Computed values

Formula; Space group; Case; Theory; Remark; Calculated band gap [eV]; experimental value
AlB3N4; Imm2; -; PBE+D3; -; 2.94; -
BaHf2O6Pb; P4/mmm; -; DFT (PBE); -; 3.46; -
Ge2InScTe5; P3m1; +0.5% biaxial strain in the (0001) plane; DFT (PBE); -; 0.00; -
CdHgZnSe3; P3m1; -; hybrid DFT (HSE06); -; 0.89; -
C2SiZr; P6_3mc; -; HSE06@PBE; -; 1.61; -
Ba2SnTiO6; Amm2; -; revPBE; -; 1.47; -
cubic GeTe; Fm-3m; -; HSEsol; -; 0.33; GeTe (R3m): optical gap 0.8 eV (crystalline, approximate absorption edge, probably Burstein-shifted above the true gap)
AlB5P6; P-62m; -; HSE03; -; 0.78; -
cuprite-type Ag2O; -; -0.8% uniaxial strain along [110]; HSE03; -; 0.86; Ag2O (Pn-3m): band gap 1.46 eV (p-type)
antifluorite K2PtCl6; Fm-3m; -; GW (G0W0 from PBE); -; 4.01; -
TeZn; F-43m; -; HSE06@PBE; -; 2.20; band gap 2.26 eV (bulk)
CsCu2F3; Cmcm; -; DFT (PBEsol); -; 1.00; -
Pb3Se2Te; I4/mmm; -; DFT (r2SCAN); -; 0.50; -
TiMoSe2Te2; -; sheet; DFT (PBE); -; 0.00; -
Cd2PbSeTe2; Imm2; at 6 GPa; DFT (LDA); -; 0.86; -
Ag3In4; Amm2; -; DFT (PBE); -; 0.00; -
Ruddlesden-Popper Ba2SnO4; I4/mmm; -; DFT (PBE); -; 2.55; -
GeSi2O6; C2; -1.2% uniaxial strain along [001]; DFT (LDA); -; 5.20; -
stishovite (O2Si); P4_2/mnm; +2.25% shear strain between [110] and [001]; DFT (PBEsol); -; 5.31; unstrained O2Si (P42/mnm): optical gap 8.75 eV (single crystal, 290 K, optical absorption threshold)
Nb2CS; P63/mmc; on the lattice of Zr2CS; optB86b-vdW; -; 0.00; unstrained Nb2CS (P63/mmc): band gap 0 eV (a metal, no gap)
PtS2; -; sheet; HSEsol; -; 2.56; -
SSe2Sn4Te; Pmmm; +4.5% shear strain between [001] and [010]; SCAN; -; 0.00; -
BaHgOSe; Pm; -; hybrid DFT (HSE06); doubtful: the step to a band edge, which was taken from another method's bands, may not hold here; 0.52; -
AlAs3Ga2; P3m1; on the lattice of Ga2AlP3; hybrid DFT (HSE06); -; 1.84; -